crystal  symmetry  measured  theory  elastic constant C33 [GPa]  elastic constant C44 [GPa]  elastic constant C66 [GPa]
CeCu2Si2  I4/mmm  -  HSE  199  98.3  67.9
NaAl11O17  P63/mmc  C33 230 GPa (beta alumina, single crystal, optical interferometry), C44 50 GPa (beta alumina, single crystal, inelastic neutron scattering), C66 108 GPa (beta alumina, single crystal, optical interferometry)  PBE0  276  41.6  105
CeOs4P12  Im-3  -  revPBE  332  116  116
cubic V3Si  -  C44 80.99 GPa (A15, single crystal, 298 K)  r²SCAN  336  79.6  79.6
trippkeite (CuAs2O4)  -  -  optB88-vdW  140  9.1  24.3
perovskite EuTiO3  Pm-3m  C44 116.3 GPa (cubic perovskite, single crystal, 288 K, resonant ultrasound spectroscopy)  PBE0  361  121  121
CeRhAs  Pnma  -  LDA  241  43.7  47.1
huebnerite MnWO4  -  -  MS2  270  67.4  41.1
hcp Zn  P63/mmc  C33 61 GPa (hcp), C44 38.8 GPa (single crystal, 300 K), C66 63.6 GPa (hcp, 295 K)  GGA-PBEsol  79.6  44.5  70.7
alpha-Fe2O3  R-3c  C33 299.2 GPa (single crystal, 298 K, ultrasonic), C44 85 GPa (hematite, single crystal), C66 93.5 GPa (hematite, single crystal)  GGA-PBEsol  276  70.9  77.7
InN  -  InN (P63mc): C33 265 GPa (film, grazing-incidence inelastic x-ray scattering), C44 55 GPa (film, grazing-incidence inelastic x-ray scattering), C66 58 GPa (film, grazing-incidence inelastic x-ray scattering)  optB86b-vdW  213  45.9  52.3
LiCrGe2O6  P21/c  -  PBE+D3  164  56.0  63.2
diopside (CaMgSi2O6)  C2/c  -  HSEsol  282  82.1  76.2
CuCrO2  R-3m  C33 470 GPa (experimental value quoted from Aktas et al.)  vdW-DF-cx  492  30.9  56.3
Os  P63/mmc  C33 819.9 GPa (single crystal, 300 K), C44 270 GPa (single crystal), C66 268 GPa (single crystal)  r²SCAN+rVV10  912  281  281
Cr2AlC MAX phase  P63/mmc  -  vdW-DF3-opt2  358  138  143